DFT-LDA predicts that a neutral C vacancy in KAg$_{3}$CdC$_{6}$N$_{6}$ (P312, No. 149) (34-atom cell) has a calculated widest gap near the Fermi level of 1.098 eV and a calculated gap between filled and empty levels of 1.098 eV.

In the lab, BaSi2 (P6/mmm) shows a = 4.39, c = 4.83 Å (diffraction). r2SCAN meta-GGA gives BaSi$_{2}$ (P6/mmm, No. 191) a lattice constant a of 4.107 Å and a lattice constant c of 5.128 Å.

HSE06 hybrid DFT gives SrZn$_{11}$ (I4$_{1}$/amd, No. 141) an energy of formation of -0.18 eV per atom.

SevenNet-0 (machine-learned potential) gives the YTaGe (100) surface (P4/nmm, No. 129) (6.0 Å film) a surface energy of 1.50 J/m².

DFT (PBEsol) predicts that a neutral C-on-Si antisite defect (4-fold site) in GeSi$_{4}$C$_{4}$Sn (Cm, No. 8) (30-atom cell) (remark: doubtful: the cells may differ in a second way, such as a distortion that only some of them made, so their differences needn't come from the stated change) has a density of states within about 0.4 eV of the Fermi level of 0.106 states/eV per atom.

HSE06 hybrid DFT predicts that the GdOCl (100) surface (P4/nmm, No. 129) (3.9 Å film) has an ionization potential of 7.92 eV.

optB88-vdW gives Mg3IrCu2 (P-3m1) a density of states within about 0.4 eV of the Fermi level of 0.334 states/eV per atom.

HISS gives InGaAsSb (P4mm) a calculated band gap of 0.00 eV.